delta′-NbN (101̄0) surface (space group P6₃/mmc, No. 194), film 12.8 angstroms in thickness | PBEsol | mean density of states in a window of roughly ±0.2 eV centred on EF: 0.443 states/eV per atom
TaHfSe₄ (space group C2/m, No. 12) | PBE+D3(BJ) | mean density of states in a window of roughly ±0.2 eV centred on EF: 0.348 states/eV per atom | G_Hill: 32.28 GPa | polycrystalline Young's modulus (Hill): 77.26 GPa
FeNi (space group P4/mmm, No. 123) | PBE | mean density of states in a window of roughly ±0.2 eV centred on EF: 1.071 states/eV per atom | spin polarisation near the Fermi level: -55.42 % | max. atomic spin moment ms: 2.426 Bohr magnetons [expt.: FeNi (alloy, Fm-3m): ordered moment 2.6 μB (for Fe, neutron diffuse scattering)]
C54 TiSi₂ (space group Fddd, No. 70) | PBE | mean density of states in a window of roughly ±0.2 eV centred on EF: 0.363 states/eV per atom
Ni₂CoSi₆ (100) surface (space group I4/mmm, No. 139), film 5.7 angstroms in thickness | PBE | mean density of states in a window of roughly ±0.2 eV centred on EF: 0.497 states/eV per atom
Pt₃W (100) surface (space group I4/mmm, No. 139), film 7.8 angstroms in thickness | LDA | mean density of states in a window of roughly ±0.2 eV centred on EF: 0.648 states/eV per atom
MgSb₂ (010) surface (space group P2₁/m, No. 11), film 10.1 angstroms in thickness | PBEsol | mean density of states in a window of roughly ±0.2 eV centred on EF: 0.261 states/eV per atom
Pt (space group Fm-3m), (001) surface, 7.9 Å film | PBE | mean density of states in a window of roughly ±0.2 eV centred on EF: 1.896 states/eV per atom
Zn2Al3 (space group Immm), (010) surface, 7.1 Å film | PBEsol | mean density of states in a window of roughly ±0.2 eV centred on EF: 0.471 states/eV per atom
Ni₂PtCo₂ (112̄0) surface (space group R3m, No. 160), film 6.4 angstroms in thickness | PBEsol | mean density of states in a window of roughly ±0.2 eV centred on EF: 1.386 states/eV per atom | spin polarisation near the Fermi level: -69.47 % | max. atomic spin moment ms: 1.936 Bohr magnetons
TiSi (100) surface (space group Cmmm, No. 65), film 5.4 angstroms in thickness | PBEsol | mean density of states in a window of roughly ±0.2 eV centred on EF: 0.918 states/eV per atom
Fe₂SeTe (space group P4/nmm, No. 129) | PBE+D3(BJ) | mean density of states in a window of roughly ±0.2 eV centred on EF: 0.688 states/eV per atom | spin polarisation near the Fermi level: 23.03 % | max. atomic spin moment ms: 1.845 Bohr magnetons
face-centered cubic Ag (111) surface, film 7.0 angstroms in thickness | PBE | mean density of states in a window of roughly ±0.2 eV centred on EF: 0.297 states/eV per atom
NiFe₂Ru (110) surface (space group P4/mmm, No. 123), film 6.3 angstroms in thickness | PBE | mean density of states in a window of roughly ±0.2 eV centred on EF: 1.583 states/eV per atom | spin polarisation near the Fermi level: -10.62 % | max. atomic spin moment ms: 2.970 Bohr magnetons
MoHfSi (010) surface (space group Pnma, No. 62), film 3.5 angstroms in thickness | PBEsol | mean density of states in a window of roughly ±0.2 eV centred on EF: 0.804 states/eV per atom
In₂Na (101̄1) surface (space group P6/mmm, No. 191), film 11.1 angstroms in thickness | r2SCAN | mean density of states in a window of roughly ±0.2 eV centred on EF: 0.441 states/eV per atom